Simulation summary

Within rev-vdW-DF2, C (space group Fd-3m) is found to have a calculated direct band gap of 5.619 eV. In experiments on it, the smallest direct gap is 7.3 eV (diamond, Γ25'v to Γ15c).

ordered AlP0.8As0.2 (space group I-4) was studied in r2SCAN, where its calculated direct band gap equals 2.299 eV.

cubic BaSnO3 (space group Pm-3m) was studied in PBEsol, where its calculated direct band gap equals 1.352 eV. Experimentally, it has a smallest direct gap of 3.1 eV (cubic perovskite, single crystal, optical transmission).

ZnCd3S2Se2 (space group Cmm2) was studied in HSE06@PBE, where its calculated direct band gap equals 1.817 eV.

CdCaF4 (space group R-3m) (+0.75% biaxial strain parallel to (10-10)) was studied in HSE06@PBE, where its calculated direct band gap equals 6.553 eV.

Within PBE, ordered Ga1.5Al0.5O3 (space group Cm) (uniaxial strain ε = +1.5% along [001]) is found to have a calculated direct band gap of 2.574 eV. Experimentally, Ga1.5Al0.5O3 (alloy, monoclinic beta, C2/m) has a band gap of 5.15 eV (film, XPS energy loss onset).

MgCaPI (space group R3m) was studied in PBE0@PBE, where its calculated direct band gap equals 3.991 eV.

BN (space group Fmm2) was studied in HSE03, where its calculated direct band gap equals 5.648 eV. Experiment gives BN (hexagonal (layered), P63/mmc) a smallest direct gap of 6.42 eV (film, 300 K, photocurrent excitation spectroscopy).